Computed values

Calculations on BaPdGa6 [P4/mmm] (under biaxial strain of -1% in the (001) plane) with PBEsol yield a volume of 19.6 Å³/atom.
With r2SCAN, we obtain for Pd7Al3 [C2/m] (under biaxial strain of -2.4% in the (010) plane) a density of states within about 0.2 eV of the Fermi level of 0.291 states/eV per atom, an energy relative to the unstrained cell of 12.03 meV/atom and a mean in-plane stress, positive in tension of -5.787 GPa.
Calculations on Mg7In [P-6m2] with LAK yield a calculated band gap of 0.00 eV.
With r2SCAN, we obtain for NaAcPb2S4 [Fmmm] a volume of 26.8 Å³/atom.
Calculations on TaHf2S2Se4 [P3m1] with HSE06 yield a calculated band gap of 0.00 eV.
Calculations on CuAu3Ag2In4Sn2 [Amm2] with PBEsol yield an energy of formation of -0.10 eV/atom.
With LDA, we obtain for ZrPo [P6_3/mmc] (+1.5% [1-100] uniaxial strain) (remark: doubtful) a mean Fermi velocity of 3.121 10⁵ m/s.
Calculations on ScGaGe [Cmcm] with r2SCAN yield an energy of formation of -0.58 eV/atom.
Calculations on Mg3Pb3Se5Te [P3m1] (at the lattice parameters of Mg3Cd3Se5Te) with HSE06 yield a calculated smallest direct gap of 1.649 eV and a hole mass (harmonic mean over directions) of 0.752 m_e.
With PBEsol, we obtain for LiZrCoSi [F-43m] a hole mass (harmonic mean over directions) of 1.238 m_e, a shear modulus (Hill average) of 91.22 GPa, a Young's modulus (Hill average) of 228.1 GPa, an elastic constant C11 of 259.2 GPa and an elastic constant C12 of 98.77 GPa.
With r2SCAN, we obtain for Ni3PtCu3 [R3m] a density of states within about 0.2 eV of the Fermi level of 0.847 states/eV per atom, a spin polarisation near the Fermi level of -59.20 % and a largest spin moment on one atom of 0.793 μB.
With r2SCAN, we obtain for double perovskite LiLa2RuO6 (under biaxial strain of -1.2% in the (001) plane) a lattice constant a of 5.478 Å, a lattice constant b of 5.580 Å, a lattice constant c of 9.610 Å, a density of 6.618 g/cm³, a mean distance to the nearest neighbour of 2.051 Å and a shortest distance from La to its first shell of neighbours of 2.396 Å. Experiment gives LiLa2RuO6 (P21/c) a = 5.556, b = 5.598 Å (powder, 300 K, neutron diffraction, on the paper's own axes).
Calculations on tetragonal H4NI with LDA yield an energy of formation of -0.84 eV/atom. When H4NI (Fm-3m) is measured, the formation enthalpy is -201.4 kJ/mol (298 K).
Calculations on Fe2AgMg3 [P4/mmm] with HSE06 (remark: doubtful) yield an energy of formation of 0.13 eV/atom.
With PET-OMat-S (machine-learned potential), we obtain for KBaSb [P-62m] an elastic constant C44 of 13.62 GPa, a Poisson's ratio (Hill average) of 0.263, a longitudinal speed of sound in a polycrystal of 3.097 km/s, a transverse speed of sound in a polycrystal of 1.757 km/s and an elastic Debye temperature of 167.6 K.
Calculations on ScFe2Ga4 [I4/mmm] (at a pressure of 8 GPa) with LDA yield a net moment of 0.45 μB/atom.
Calculations on TiTaMoIr [F-43m] with HSE06 yield an energy of formation of -0.73 eV/atom.
With PBEsol, we obtain for RbYbSe2 [P6_3/mmc] (remark: 4f levels left out) a shear modulus (Hill average) of 25.19 GPa, a Young's modulus (Hill average) of 62.69 GPa, an elastic constant C11 of 74.80 GPa, an elastic constant C12 of 25.28 GPa and an elastic constant C13 of 23.17 GPa.
Calculations on Ba2SrFeS6 [I4/m] with PBEsol yield a volume of 24.3 Å³/atom.
With PBEsol+SOC, we obtain for Fe2Ir4GaAl [P4/mmm] a calculated band gap of 0.00 eV.
Calculations on Hf2MnIr2NiAl2 [P-4m2] with PBEsol yield an elastic constant C33 of 285.8 GPa, an elastic constant C44 of 98.57 GPa, a Poisson's ratio (Hill average) of 0.322, a longitudinal speed of sound in a polycrystal of 4.963 km/s, a transverse speed of sound in a polycrystal of 2.542 km/s and an elastic Debye temperature of 347.3 K.
With LDA, we obtain for Li2CdSTe [P3m1] a hole mass (harmonic mean over directions) of 0.335 m_e.
Calculations on Hf6NO [P-3] with PET-MAD-S 1.6 (machine-learned potential) yield a volume of 17.1 Å³/atom.
Calculations on C18H22Al2O4Se2 [P-1] (at a pressure of 2 GPa) with HSE06+D3 yield a calculated smallest direct gap of 4.673 eV.
With r2SCAN+SOC, we obtain for Mg3NbIr4 [I4/mmm] a density of states within about 0.4 eV of the Fermi level of 0.256 states/eV per atom and an energy relative to the P4/mmm order of 24.27 meV/atom.
With SevenNet-0 (machine-learned potential), we obtain for SrLaVO4 [I4mm] a volume of 14.0 Å³/atom.
With SevenNet-0 (machine-learned potential), we obtain for In8As7Sb [P-4m2] (+3.6% equibiaxial strain in (001), other strain components zero) an energy relative to the unstrained cell of 20.16 meV/atom and a mean in-plane stress, positive in tension of 2.765 GPa.
With r2SCAN+SOC, we obtain for Ta2Ge [I4/mmm] a density of states within about 0.2 eV of the Fermi level of 0.401 states/eV per atom and a mean Fermi velocity of 5.644 10⁵ m/s.
Calculations on La2Zr2S7 [Fd-3m] with MS0 yield an energy of formation of -1.96 eV/atom.
Calculations on VNi2Al [P4/mmm] with r2SCAN yield a lattice constant a of 2.650 Å, a lattice constant c of 6.667 Å, a density of 6.928 g/cm³, a mean distance to the nearest neighbour of 2.483 Å, a shortest distance from Al to its first shell of neighbours of 2.458 Å and a longest distance from Al to its first shell of neighbours of 2.650 Å.
Calculations on HfZr2Pt4Ge2Si2 [Immm] with r2SCAN yield a density of 12.21 g/cm³, a mean distance to the nearest neighbour of 2.578 Å, a lattice constant a of 4.038 Å, a lattice constant b of 6.806 Å, a lattice constant c of 13.29 Å and a mean distance from the Pt site to its 10 nearest neighbours of 2.731 Å.
With HSE06, we obtain for BaPb2GaO4F [I4/mcm] an energy of formation of -1.91 eV/atom.